Simulation summary

[PET-OMat-S (machine-learned potential)] LaCaNiCu (#38): compression modulus = 46 GPa
[PBEsol] aluminium antimonate (#14), with the lattice vectors of ScSbO4: min. optical phonon freq. at Γ (imag. as negative) = 136.9 cm⁻¹
[r2SCAN] CsIn4Br5 (I4/m), on the lattice of CsIn4I5 (remark: without LO-TO splitting): maximum zone-center phonon frequency (no LO-TO splitting) = 103 cm⁻¹
[r2SCAN+rVV10] Ni2S (#63) (remark: without LO-TO splitting): maximum zone-center phonon frequency (no LO-TO splitting) = 371 cm⁻¹
[r2SCAN] Ruddlesden-Popper distrontium titanate, under biaxial strain of +1.5% in the (110) plane, other dimensions fixed: average nearest-neighbor distance = 2.140 Å, minimum distance from Ti to its nearest neighbors = 1.962 Å, maximum first-shell Ti–neighbour separation r_max = 2.004 Å
[PET-MAD-S 1.6 (machine-learned potential)] KSnH (#11): compression modulus = 16 GPa
[PBEsol] perovskite lanthanum lutetium oxide (remark: without LO-TO splitting): maximum zone-center phonon frequency (no LO-TO splitting) = 624 cm⁻¹
[HSE06+D3] trigonal Se (P3121): min. optical phonon freq. at Γ (imag. as negative) = 86.86 cm⁻¹
[r2SCAN+rVV10] gupeiite (triiron silicide), -3.6% [110] uniaxial strain, lateral dimensions fixed: magnetization M = 1.55 Bohr magnetons per atom [measured: unstrained Fe3Si (D0_3 (AlFe3 type), Fm-3m): saturation moment per atom = 1.21 μB (6.5 K)]
[PBEsol] CsRb3Se2 (P-4m2): min. optical phonon freq. at Γ (imag. as negative) = 44.41 cm⁻¹, relative permittivity εr (electronic contribution, averaged over directions) = 3.481, direction-averaged n(0) = 1.866
[PBEsol] Mg2BeZnS4 (R3m) (remark: doubtful): lattice thermal conductivity parallel to c (300 K) = 5.032 W/(m·K)
[HISS] PtSBr2 (#11), biaxially strained by -2% in the (100) plane: calculated direct band gap = 2.685 eV
[r2SCAN] RbAuSeTe2 (C2/c): lattice parameter along the a axis = 6.918 Å, b lattice parameter = 12.74 Å, length of lattice vector c = 8.317 Å, calculated density = 5.726 g cm⁻³, average nearest-neighbor distance = 2.778 Å, conventional unit cell angle β = 102.7 °
[HISS] Ga4AlN2As3 (R3m), on the lattice of Ga4AlN2P3: calculated energy band gap = 0.00 eV
[r2SCAN] rhombohedral tetraaluminium tricarbide, shear strain of +5.4% between the [0001] and [11-20] directions (remark: without LO-TO splitting): maximum zone-center phonon frequency (no LO-TO splitting) = 881 cm⁻¹ [measured: unstrained Al4C3 (R-3m): highest zone-centre phonon = 864.4 cm⁻¹ (powder, Raman)]
[optB86b-vdW] TaCoGe (P63mc) (remark: doubtful: the average over energy may be far from the value at the Fermi level itself, and can even change the other way): density of states within about 0.2 eV of the Fermi energy = 0.279 states/eV per atom
[SevenNet-0 (machine-learned potential)] Ta3NbCo4Ge4 (#215): transverse wave speed cT in a polycrystalline solid = 1.614 km/s, elastic Debye temperature θD = 216.8 K
[r2SCAN] TaRhNiLi (I-4m2): formation enthalpy = -0.29 eV/atom
[r2SCAN] LaPdCu4 (#65): calculated density = 8.672 g cm⁻³, average nearest-neighbor distance = 2.590 Å, lattice parameter along the a axis = 4.991 Å, b lattice parameter = 9.400 Å, length of lattice vector c = 4.077 Å, average distance from the Cu site to its first coordination shell = 2.635 Å
[SevenNet-l3i5 (machine-learned potential)] Ba2Cd4P2SbAs (#107) (remark: without LO-TO splitting): maximum zone-center phonon frequency (no LO-TO splitting) = 251 cm⁻¹
[r2SCAN] HfMo4Se9Te (#156): density of states within about 0.4 eV of the Fermi energy = 0.568 states/eV per atom
[optB88-vdW] InGa3NP2As (#25) (remark: doubtful: it includes the strain energy of another functional's geometry): formation enthalpy = -0.28 eV/atom
[HSEsol] Sr2Ni2In3Sn3 (C2): density of states within about 0.4 eV of the Fermi energy = 0.325 states/eV per atom, alloy formation enthalpy from the I4mm parent compounds SrNiSn3 and SrNiIn3 = -20.40 meV per atom
[HSE06] LaCoBN (P4/nmm): density of states within about 0.2 eV of the Fermi energy = 0.098 states/eV per atom, polycrystalline shear modulus in the Voigt-Reuss-Hill approximation = 83.29 GPa, modulus of elasticity (Hill average) = 215.5 GPa, elastic tensor component C11 = 270.6 GPa, elastic tensor component C12 = 117.7 GPa, elastic tensor component C13 = 118.5 GPa
[r2SCAN] Pt2AgAu5 (#139), uniaxial strain ε = -2% along [110] (remark: without LO-TO splitting): maximum zone-center phonon frequency (no LO-TO splitting) = 170 cm⁻¹
[r2SCAN+D3(BJ)] Mg2Al2S3Te2 (#164): average electron effective mass = 0.34 m_0
[LDA] CaZnO2 (P4/mmm): average volume per atom = 11.3 Å^3/atom
[PBEsol] MnFe2Ni (#139), biaxially strained by -1% in the (001) plane (remark: doubtful): out-of-plane strain normal to (001) = 0.964 %
[HSE06] Ba2AlTaO6 (Fm-3m): calculated energy band gap = 5.11 eV
[r2SCAN] TiAl2 (Cmmm), -3% biaxial strain in the (100) plane, other dimensions held: average nearest-neighbor distance = 2.673 Å, minimum distance from Al to its nearest neighbors = 2.667 Å, maximum first-shell Al–neighbour separation r_max = 2.808 Å
[r2SCAN] chalcopyrite MgSiAs2 (I-42d): min. optical phonon freq. at Γ (imag. as negative) = 85.85 cm⁻¹
[PBEsol] Be3Zn5S8 (#156): average electron effective mass = 0.25 m_0